formula; symmetry; system; method; remark; top optical phonon [cm-1]; lab value
HfGeAs; No. 129; -; MACE-MPA-0 (machine-learned potential); without LO-TO splitting; 184; -
Cd3HgSe4; No. 160; on the lattice of Cd3HgS4; r²SCAN; without LO-TO splitting; 229; -
NbGa; Cmcm; -1% biaxial strain in the (010) plane; HSE; without LO-TO splitting; 313; -
MgB2C2; No. 58; -; GGA-PBEsol; without LO-TO splitting; 1157; -
Au2HgTe2; Pmmn; -; r²SCAN; without LO-TO splitting; 144; -
CuBS2; I-42d; -; r²SCAN; without LO-TO splitting; 653; -
Y3LiCu2; No. 123; -; GGA-PBEsol; without LO-TO splitting; 331; -
NaHSe; No. 11; -; GGA-PBEsol; without LO-TO splitting; 2209; -
In5AlAs2Sb4; P3m1; +2% biaxial strain in the (0001) plane, other dimensions held; r²SCAN; without LO-TO splitting; 335; -
LuNbAl4; F-43m; -; r²SCAN; without LO-TO splitting; 500; -
Y2CoRu3P4; C222; -1% biaxial strain in the (001) plane; GGA-PBEsol; without LO-TO splitting; 442; -
BaRu2BGe2; No. 123; -; GGA-PBEsol; without LO-TO splitting; 558; -
BaSr3Ni4Si4; No. 107; at 4 GPa; PET-MAD-S 1.6 (machine-learned potential); without LO-TO splitting; 333; -
CuScCl4; No. 82; on the lattice of CuInCl4; GGA-PBEsol; without LO-TO splitting; 365; -
wolframite NiWO4; -; +2% biaxial strain in the (001) plane, other dimensions held; SevenNet-0 (machine-learned potential); "not the ground state; without LO-TO splitting"; 806; unstrained NiWO4 (monoclinic wolframite, P2/c): highest zone-centre phonon = 892 cm⁻¹ (single crystal, 300 K, polarized Raman scattering)
Sr2FeO2Cl2; No. 139; -; GGA-PBEsol; without LO-TO splitting; 525; -